* KTO (KTaO$_{3}$) (R$\bar{3}$, rhombohedral): HSE06 average volume per atom 15 Å³/atom [experimental value: KTaO3 (Pm-3m): volume 12.69 Å³/atom (298 K, diffraction)]
* ZnHg$_{3}$Te$_{4}$ (Amm2, orthorhombic): MACE-MPA-0 (machine-learned potential) average volume per atom 35 Å³/atom
* Pb4SnSe2Te3 (R-3m), +2.25% biaxial strain in the (0001) plane: CHGNet 0.3.0 (machine-learned potential) average volume per atom 33 Å³/atom
* PbPtO3 (Cmcm): r2SCAN average volume per atom 13 Å³/atom
* PbAg$_{2}$BaSSe$_{3}$ (Cm, monoclinic): MACE-MPA-0 (machine-learned potential) average volume per atom 28 Å³/atom
* Be$_{4}$CsAs$_{3}$ (P4/mmm, tetragonal), uniaxial strain ε = -3% along [001]: PBEsol average volume per atom 18 Å³/atom
* NbV2Ge6 (C222): PET-OMat-S (machine-learned potential) average volume per atom 15 Å³/atom
* keatite (silicon dioxide): non-SCC DFTB (tight binding) average volume per atom 13 Å³/atom [experimental value: volume 13.34 Å³/atom (diffraction)]
* silver indium diselenide (AgInSe$_{2}$) (Fd$\bar{3}$m, cubic): PBEsol average volume per atom 22 Å³/atom [experimental value: AgInSe2 (I-42d): volume 27.27 Å³/atom (diffraction)]
* V$_{3}$TiC$_{3}$ (R3m, rhombohedral), ε$_{biax}$ = -1.5% in the (0001) plane: GFN1-xTB (tight binding) average volume per atom 10 Å³/atom
* Co$_{2}$Ta$_{2}$Hf$_{3}$ (C2/m, monoclinic): PBEsol average volume per atom 17 Å³/atom
* Sc$_{2}$S (P6$_{3}$mc, hexagonal), at p = 3 GPa: MS0 average volume per atom 20 Å³/atom
* monoclinic nickel(II) tungstate: vdW-DF2 average volume per atom 11 Å³/atom [experimental value: volume 10.65 Å³/atom (diffraction)]
* PbRbP (P6$_{3}$mc, hexagonal): PET-MAD-S 1.6+D3(BJ) (machine-learned potential) average volume per atom 32 Å³/atom
* In$_{4}$AsSb$_{3}$ (Fmm2, orthorhombic): PBEsol average volume per atom 33 Å³/atom
* UPt2In (Fm-3m): LDA (remark: not the ground state) average volume per atom 19 Å³/atom